Calculated properties

crystal; space group; case; measured; theory; result
Ga2IrMn; P4/mmm; +0.5% uniaxial strain along [100]; -; PET-OMat-S (machine-learned potential); cell volume per atom 14 Å3/atom
In2SSe2; P3m1; at 3 GPa; -; DFT-PBEsol; computed bandgap energy 0.0 eV
ZnMgY4Se8; F-43m; -; -; vdW-DF; hole conductivity effective mass (directional harmonic mean) 0.447 mₑ
ordered GaSe0.25S0.75; P3m1; -0.8% biaxial strain in the (0001) plane; -; PET-MAD-S 1.6+D3(BJ) (machine-learned potential); cell volume per atom 22 Å3/atom
ordered PbS0.5Se0.5; P4/mmm; +3% uniaxial strain along [001]; -; DFT-PBEsol; "a-axis lattice constant 4.236 Å; lattice constant c 6.182 Å; mass density 7.865 g/cm^3; average nearest-neighbor distance ⟨dNN⟩ 2.995 Å; shortest center-to-vertex distance in the S coordination polyhedron 2.995 Å; distance from sulfur to the furthest atom in its first coordination sphere 3.091 Å"
molybdenum trioxide (MoO3); -; two-dimensional structure; -; DFT-PBEsol; EA 6.8 eV
WTi; Cmmm; -; -; PW91; cell volume per atom 16 Å3/atom
RhRe; P4/mmm; +2% uniaxial strain along [110]; -; vdW-DF-C09; cell volume per atom 14 Å3/atom
HfZr3O8; Pmmm; -; -; DFT-r2SCAN; hole conductivity effective mass (directional harmonic mean) 1.942 mₑ
ZnNi2Re; Pmmm; on the lattice of MnNi2Zn; -; DFT-r2SCAN; "electronic DOS in a window of about ±0.2 eV centered on the Fermi energy 0.902 states/eV per atom; Fermi velocity averaged over the Fermi surface 2.943 10⁵ m/s"
Na3In; I4/mmm; -; -; DFT-PBEsol; "electronic DOS in a window of about ±0.2 eV centered on the Fermi energy 0.546 states/eV per atom; Fermi velocity averaged over the Fermi surface 5.797 10⁵ m/s"
ordered Al0.5Ga0.5As; Cc; -; -; DFT-PBEsol; cell volume per atom 23 Å3/atom
molybdenum diselenide (MoSe2); -; two-dimensional structure, +0.5% uniaxial strain in its plane, at right angles to a shortest lattice vector; -; DFT-PBEsol; EA 3.8 eV
SnMoS2Te2; P-6m2; at 1.5 GPa; -; rev-vdW-DF2; cell volume per atom 23 Å3/atom
Fe2PtNi2; Cm; +3% biaxial strain in the (001) plane; -; DFT-PBE; total magnetic moment per atom 1.4 μB per atom
AlNiCo; P3m1; -; -; PBE+D2; "electronic DOS in a window of about ±0.2 eV centered on the Fermi energy 0.954 states/eV per atom; Fermi velocity averaged over the Fermi surface 2.304 10⁵ m/s; spin polarization near the Fermi level -41.69 %; largest on-site spin moment 1.417 μ_B"
wurtzite zinc oxide; -; -1.6% biaxial strain in the (0001) plane; -; DFT-PBEsol; εzz (z normal to the (0001) plane) 1.592 %
ordered In0.75Ga0.25P; P-43m; -; -; MACE-MPA-0 (machine-learned potential); enthalpy of formation -0.3 eV/atom
GaAlSc2O6; R3; -; -; DFT-PBE; computed min. direct gap 4.537 eV
ordered W0.75Mo0.25S2; P-6m2; -4.5% biaxial strain in the (0001) plane, other dimensions held; W0.75Mo0.25S2 (alloy, P63/mmc): band gap 2.27 eV (1 layer, 300 K, scanning tunnelling spectroscopy); DFT (LDA); computed bandgap energy 0.7 eV
MoNbSe4; P-6m2; -2.4% biaxial strain in the (0001) plane; -; DFT (LDA); computed bandgap energy 0.0 eV
GaSe; -; sheet; -; DFT-PBEsol; ionisation energy 5.8 eV
ScLuO2I2; P4mm; -; -; PBE+D3(BJ); "hole conductivity effective mass (directional harmonic mean) 0.628 mₑ; Hill shear modulus 25.23 GPa; E_Hill 62.73 GPa; elastic constant C11 151.7 GPa; elastic constant C12 33.97 GPa"
CdAgHf2; P4mm; +3% biaxial strain in the (001) plane, other dimensions held; -; DFT-PBE; "average nearest-neighbor distance ⟨dNN⟩ 3.037 Å; shortest center-to-vertex distance in the Ag coordination polyhedron 3.005 Å; distance from silver to the furthest atom in its first coordination sphere 3.295 Å"
ordered AlAs0.5Sb0.5; R3m; +0.75% biaxial strain in the (0001) plane; -; DFT (LDA); computed min. direct gap 0.393 eV
SbTaS4; Cm; -; -; PBE+D3(BJ); "shortest center-to-vertex distance in the Ta coordination polyhedron 2.398 Å; distance from tantalum to the furthest atom in its first coordination sphere 2.508 Å"
Ni5Pt4Fe3; Amm2; +4.5% biaxial strain in the (010) plane; -; PET-OMat-S (machine-learned potential); "strain energy Es 52.55 meV per atom; average in-plane normal stress (+ tensile, − compressive) 13.88 GPa"
Mn2Ta; P63/mmc; -1.6% biaxial strain in the (0001) plane; unstrained Mn2Ta (MgZn2 type (C14), P63/mmc): a = 4.86, c = 7.94 Å; DFT-PBEsol; "a-axis lattice constant 4.671 Å; lattice constant c 7.918 Å; mass density 12.91 g/cm^3; average nearest-neighbor distance ⟨dNN⟩ 2.450 Å; shortest center-to-vertex distance in the Mn coordination polyhedron 2.265 Å; distance from manganese to the furthest atom in its first coordination sphere 2.418 Å"
karelianite (vanadium sesquioxide); -; -; ordered moment 1.2 μB (for V); RPBE; largest on-site spin moment 1.026 μ_B
hawleyite (cadmium sulfide); -; at 3 GPa; CdS (sphalerite, F-43m) at ambient pressure: band gap 2.4 eV; DFT-r2SCAN; computed bandgap energy 1.4 eV
InZr2C MAX phase; -; -; -; DFT-PBEsol; cell volume per atom 18 Å3/atom
Pb4BeSSe4; I4mm; at 4.5 GPa; -; rev-vdW-DF2; computed bandgap energy 0.2 eV